Simulation summary

## MnB4 [Immm], spins alternating (001) planes
PBEsol results
mean atomic volume: 7.2 Å3/atom
experiment: MnB4 (C2/m): volume = 7.33 Å³/atom (diffraction)

## HfSn3O8 [R-3m]
PBEsol results
mean atomic volume: 10.9 Å3/atom

## Zr4C3N [R-3m], +1.6% biaxial strain in the (10-10) plane
PBE results
mean atomic volume: 13.2 Å3/atom

## Ti3V3Tl2C2 [P-4m2]
PBE results
mean atomic volume: 14.5 Å3/atom

## NiAl7 [C2/m]
MACE-MPA-0 (machine-learned potential) results
mean atomic volume: 15.3 Å3/atom

## gamma-TaNO, +0.8% uniaxial strain along [100]
PBEsol results
mean atomic volume: 13.5 Å3/atom
experiment: unstrained TaNO (C2/m): volume = 13.51 Å³/atom (diffraction)

## BaSrZr2O6 [P4/mmm], +2.4% biaxial strain in the (001) plane
PET-OMat-S+D3(BJ) (machine-learned potential) results
mean atomic volume: 15.2 Å3/atom

## In2SbAs [P-4m2]
PBEsol+D3(BJ) results
mean atomic volume: 30.9 Å3/atom

## ZnSe [P6_222]
PBE+D3(BJ) results
mean atomic volume: 20.3 Å3/atom
experiment: ZnSe (F-43m): volume = 22.76 Å³/atom (diffraction)

## MgCu2-type BaPd2
RPBE results
mean atomic volume: 22.9 Å3/atom

## Co3Pd [Pmmm]
EAM (force field) results
mean atomic volume: 12.3 Å3/atom

## In3Ga4As3Sb4 [R3m], -1.5% uniaxial strain along [0001]
PBE results
mean atomic volume: 29.6 Å3/atom

## Cu2MgHfO4 [P-3m1]
PBE results
mean atomic volume: 13.2 Å3/atom

## In3Ga3WO12 [R3]
PBEsol results
mean atomic volume: 11.3 Å3/atom

## Ca3Mn2O7 [Cmcm]
PBEsol results
mean atomic volume: 11.0 Å3/atom
experiment: volume = 11.21 Å³/atom (diffraction)

## Cu [Fm-3m], +1.6% uniaxial strain along [111]
PBEsol results
mean atomic volume: 11.4 Å3/atom
experiment: unstrained Cu (Fm-3m): volume = 11.60 Å³/atom (diffraction)

## Cu2NiPbS4 [I-4], +0.8% uniaxial strain along [001]
SevenNet-0 (machine-learned potential) results
mean atomic volume: 20.1 Å3/atom

## Ag2TaNbO6 [R-3]
PBEsol results
mean atomic volume: 11.9 Å3/atom

## Sr2Mn2O5 [Pbam], no spin
PBEsol results
mean atomic volume: 11.7 Å3/atom
experiment: Sr2Mn2O5 (Pbam): volume = 12.58 Å³/atom (diffraction)

## Sn4Se3S [Pm-3m], +3.6% biaxial strain in the (111) plane
SevenNet-0 (machine-learned potential) results
mean atomic volume: 27.7 Å3/atom

## RuNi3Si8 [Cmmm]
MACE-MPA-0 (machine-learned potential) results
mean atomic volume: 13.9 Å3/atom

## VOF [R-3]
PBEsol results
mean atomic volume: 10.6 Å3/atom

## MnCoNi6 [P4/mmm], -0.8% biaxial strain in the (001) plane
MEAM (force field) results
mean atomic volume: 11.1 Å3/atom

## Te [Cmmm]
PBE+D3 results
mean atomic volume: 31.8 Å3/atom
experiment: Te (P3221): volume = 33.77 Å³/atom (diffraction)

## Mn6AgZnN2 [P4/mmm], +0.8% uniaxial strain along [100]
PBEsol results
mean atomic volume: 11.0 Å3/atom

## Be4TeSe3 [P-43m]
PET-OMat-S (machine-learned potential) results
mean atomic volume: 18.7 Å3/atom

## Hf4C3N [Cmmm], +3% uniaxial strain along [100]
PBEsol results
mean atomic volume: 12.2 Å3/atom

## Al5B2As7 [R3m]
PBEsol results
mean atomic volume: 20.3 Å3/atom

## CoZnO2 [Cm], -2.25% biaxial strain in the (001) plane
PET-OMat-S (machine-learned potential) results
mean atomic volume: 12.0 Å3/atom

## CdZnS2 [P-4m2]
r2SCAN results
mean atomic volume: 22.2 Å3/atom

## WMoN2 [P3m1]
PET-OMat-S (machine-learned potential) results
mean atomic volume: 11.9 Å3/atom

## SnGe5S6 [Pm]
PBEsol results
mean atomic volume: 20.3 Å3/atom